Computed values

| compound | space group | case | functional | V/N [Å3/atom] | measured |
|---|---|---|---|---|---|
| Ca2HfZrO6 | No. 225 | - | SevenNet-l3i5 (machine-learned potential) | 14.1 | - |
| W (wolfram) | - | - | revPBE | 16.3 | volume 15.85 Å³/atom (diffraction) |
| Ca2Mg4AsBi3 | No. 156 | - | DFT (PBEsol) | 27.8 | - |
| GeSiN2O | No. 4 | - | MACE-MPA-0 (machine-learned potential) | 13.2 | - |
| Y2ScGaN4 | Cm | - | r2SCAN meta-GGA | 12.8 | - |
| Ge2HfTiO6 | No. 225 | - | PET-OMAD-S (machine-learned potential) | 12.3 | - |
| Mo2SiGe3 | No. 6 | - | DFT (PBEsol) | 15.1 | - |
| dyscrasite (Ag3Sb) | No. 25 | under uniaxial strain of -2% in the [001] direction | r2SCAN+rVV10 | 19.3 | unstrained Ag3Sb (Pmm2): volume 18.69 Å³/atom (diffraction) |